DFT results

Q: What does r2SCAN+rVV10 give for Rb2LuInF6 (R-3, No. 148)?
A: The magnetic moment per atom is 0.00 μB per atom.

Task: estimate the DFT-r2SCAN result for K2Hg6S7 (P-421m, No. 113).
Answer: E_form -0.51 eV per atom

Task: estimate the DFT-r2SCAN result for CaNbO2N (Cc).
Answer: computed band gap E_g 2.26 eV
As measured, CaNbO2N (alloy, Pnma) has a band gap of 2.1 eV (optical absorption edge).

Task: estimate the DFT-r2SCAN result for elpasolite Cs2KGaF6.
Answer: high-frequency dielectric constant ε_∞ 2.22, minimum optical phonon frequency at q = 0 69 cm⁻¹, highest phonon frequency at Γ with the non-analytical term correction 523 cm⁻¹ and mean polar phonon frequency 112 cm⁻¹